Computed values

formula, symmetry, case, functional, remark, result, measured
ZrNbC, P3m1, "(3,3) superlattice", SCAN+rVV10, -, density of states within about 0.4 eV of the Fermi level 0.697 states/eV per atom, -
φ-AgIn2, I4/mcm, -, r2SCAN, -, density of states within about 0.4 eV of the Fermi level 0.380 states/eV per atom, -
Fe2CoNi4W, P4/mmm, 1 + 1 superlattice, LDA, -, density of states within about 0.4 eV of the Fermi level 1.050 states/eV per atom; spin polarisation near the Fermi level -41.72 %; largest spin moment on one atom 2.461 μB, -
HfNi4Hg, F-43m, -, HSE06, -, density of states within about 0.4 eV of the Fermi level 0.485 states/eV per atom, -
W2IrPt, Pmm2, "(1,1) superlattice", r2SCAN, -, density of states within about 0.4 eV of the Fermi level 0.497 states/eV per atom, -
Ti2C (dititanium carbide), P-3m1, -, PBEsol, -, density of states within about 0.4 eV of the Fermi level 0.855 states/eV per atom, -
Co2HfSiGe, I4mm, "(3,3) superlattice", PBEsol, -, density of states within about 0.4 eV of the Fermi level 0.617 states/eV per atom, -
beta-Ti3Au, -, -, AM05, -, density of states within about 0.4 eV of the Fermi level 1.103 states/eV per atom, -
La4GePTe2, Cmmm, -, PBEsol, -, density of states within about 0.4 eV of the Fermi level 0.404 states/eV per atom, -
CoNi, P4/nmm, "(2,2) superlattice", TM, -, density of states within about 0.4 eV of the Fermi level 1.064 states/eV per atom; spin polarisation near the Fermi level -69.84 %; largest spin moment on one atom 1.719 μB, "CoNi (alloy, Fm-3m): ordered moment = 1.8 μB (for Co, neutron diffuse scattering)"
ordered In2Te0.5S0.5, Amm2, -, HSE12s, -, density of states within about 0.4 eV of the Fermi level 0.281 states/eV per atom, -
rock-salt HgSe, Fm-3m, -, LDA, -, density of states within about 0.4 eV of the Fermi level 0.436 states/eV per atom, -
Ga2AlBP3Sb, P3m1, 1 + 1 superlattice, r2SCAN, -, density of states within about 0.4 eV of the Fermi level 0.134 states/eV per atom, -
B1 cadmium(II) telluride, -, -, AM05, -, density of states within about 0.4 eV of the Fermi level 0.440 states/eV per atom, -
B2 PtAl, Pm-3m, -, HSE06, -, density of states within about 0.4 eV of the Fermi level 0.265 states/eV per atom, -
1T-zirconium(IV) telluride, P-3m1, -, r2SCAN+D3(BJ)+SOC, -, density of states within about 0.4 eV of the Fermi level 0.285 states/eV per atom, -
Co2CuAl2, I4mm, -, r2SCAN+rVV10, -, density of states within about 0.4 eV of the Fermi level 0.501 states/eV per atom, -
Zr2Ti2IrCu, P4/mmm, "(1,1) superlattice", LDA, -, density of states within about 0.4 eV of the Fermi level 0.744 states/eV per atom, -
Hf4CuZnGa2, R-3m, -, optB88-vdW, -, density of states within about 0.4 eV of the Fermi level 0.641 states/eV per atom, -
LaNiSnN, P4/nmm, -, r2SCAN, -, density of states within about 0.4 eV of the Fermi level 0.395 states/eV per atom, -
rutile WO2, P42/mnm, -, SCAN+rVV10, -, density of states within about 0.4 eV of the Fermi level 0.294 states/eV per atom, -
Y2Co3RuGe4, P-4m2, -, r2SCAN, -, density of states within about 0.4 eV of the Fermi level 0.531 states/eV per atom; spin polarisation near the Fermi level 10.57 %; largest spin moment on one atom 0.712 μB, -
TiNbIr2SiGe, P-6m2, "(2,2) superlattice", HSE06, doubtful: the cell's symmetry or starting geometry may have kept it from a lower structure, density of states within about 0.4 eV of the Fermi level 0.406 states/eV per atom, -
HfTiC, R3m, "(1,1) superlattice", r2SCAN, -, density of states within about 0.4 eV of the Fermi level 0.439 states/eV per atom, -